First-principles data

crystal	symmetry	system	method	calculated bandgap [eV]	expt.
orthorhombic lanthanum orthotantalate	-	+3% uniaxial strain along [100], other dimensions held	optB88-vdW	3.09	-
rhombohedral lanthanum gallium oxide	R-3c, no. 167	-	MS1	3.95	LaGaO3 (orthorhombic perovskite, Pnma): band gap 4.4 eV
Ag5Au2	C2/m, no. 12	+2% biaxial strain in the (100) plane	HSE06	0.00	-
Pb3GeSe4	Pm	Pm order	r2SCAN+rVV10	0.47	-
C32H16O6	P2_1/c, no. 14	at 1 GPa	LDA	0.70	-
NaAgBaMnV2O8	P3m1	-	HSE06	3.23	-
InNi2Y	P6_3/mmc, no. 194	-	HSE06	0.00	-
AuH6InRb2	I4/mmm, no. 139	-	LDA	0.00	-
H2NiO2	C2/m, no. 12	-	LDA	0.70	H2NiO2 (P-3m1): band gap 3.5 eV (powder, UV-Vis diffuse reflectance edge)
CGe4SiSn4	P1, no. 1	-1% biaxial strain in the (001) plane	HSE06	0.55	-
CdMg4S6Zn	P2/m, no. 10	at 4 GPa	DD-RSH-CAM	3.05	-
AgAuPd2W2	Imma, no. 74	-	GGA-PBEsol	0.00	-